DFT results

Task: estimate the MACE-MPA-0 (machine-learned potential) result for Cd3HgSTe3 [R3m].
Answer: average volume per atom 33.9 A^3/atom

Task: estimate the PBEsol result for Hf2SnSiO8 [I-4m2] (+3% biaxial strain in the (001) plane).
Answer: average volume per atom 12.5 A^3/atom

Task: estimate the GFN1-xTB (tight binding) result for cubic Ti<sub>4</sub>C<sub>3</sub>N [Pm-3m] ((001) biaxial strain, ε = +1.6%).
Answer: average volume per atom 9.9 A^3/atom

Task: estimate the PBEsol result for orthorhombic Ni<sub>2</sub>Pt [Immm] (-3% strain applied along the [100] axis).
Answer: average volume per atom 11.9 A^3/atom

Q: What does PBE give for GeO2 [P43212]?
A: The average volume per atom is 15.8 A^3/atom.
As measured, GeO2 (P42/mnm) has a volume of 9.26 Å³/atom (diffraction).

Q: What does PBE give for tetragonal Ti<sub>2</sub>ZrSr<sub>3</sub>O<sub>9</sub> [P4/mmm] ((001) biaxial strain, ε = -3%)?
A: The average volume per atom is 12.5 A^3/atom.

Q: What does PET-MAD-S 1.6 (machine-learned potential) give for orthorhombic NbSi<sub>3</sub>C<sub>2</sub>Ge<sub>2</sub> [Amm2] (remark: doubtful: it relaxed to a cell whose proportions differ from the given one's by over 8%)?
A: The average volume per atom is 15.7 A^3/atom.

Task: estimate the SevenNet-0 (machine-learned potential) result for cotunnite-type PbF<sub>2</sub> ((010) biaxial strain, ε = +1%).
Answer: average volume per atom 17.0 A^3/atom
In experiments on unstrained PbF2 (Pnma), the volume is 15.91 Å³/atom (diffraction).